rhombohedral ordered Ga₀.₇₅Al₀.₂₅P (R3m, no. 160), at a pressure of 1.5 GPa
functional: PBE
CBM effective mass: 0.42 mₑ

monoclinic dilithium cuprate (Li₂CuO₂) (C2/c, no. 15)
functional: LDA
lattice parameter along the a axis: 4.707 Å
cell length b: 8.981 Å
lattice parameter c: 4.633 Å
density ρ: 3.790 g cm⁻³
average distance from each atom to its closest neighbor: 1.866 Å
angle between the a and c axes of the conventional cell: 101.7 degrees
experiment: Li2CuO2 (Immm): density 3.68 g/cm³ (single crystal, X-ray diffraction)

monoclinic ordered ZnTe₀.₇₅S₀.₂₅ (Cm, no. 8), uniaxial strain ∥ [010]: +3%, transverse dimensions constant
functional: PBEsol
hole effective mass mh* harmonically averaged over directions: 0.223 mₑ
energy difference ΔE with respect to the unstrained lattice: 5.735 meV/atom
uniaxial stress σ (positive in tension): 2.478 GPa

In4Ga2As3Sb3 (Amm2), at 6 GPa
functional: PBEsol
longest Sb bond length in the first coordination shell: 2.985 Å
relative volume change: -9.566 %

delafossite copper scandium oxide (R3̄m, no. 166)
functional: PBEsol
remark: without LO-TO splitting
maximum zone-center phonon frequency (no LO-TO splitting): 693 1/cm

K2NiF4-type SRO214, [100] axis strained uniaxially by +2%
functional: PET-OMat-S (machine-learned potential)
volume: 14 Å³/atom
experiment: unstrained Sr2RuO4 (I4/mmm): volume 13.55 Å³/atom (100 K, diffraction)

tetragonal Mn₂Co₂N (P4/mmm, no. 123)
functional: PBEsol
electronic DOS in a window of about ±0.2 eV centered on the Fermi energy: 1.350 states/eV per atom
spin polarisation near the Fermi level: 13.84 %
max. atomic spin moment ms: 1.728 Bohr magnetons

FeS, sheet, on the lattice of FeSe
functional: LDA
remark: doubtful
electronic DOS in a window of about ±0.2 eV centered on the Fermi energy: 0.491 states/eV per atom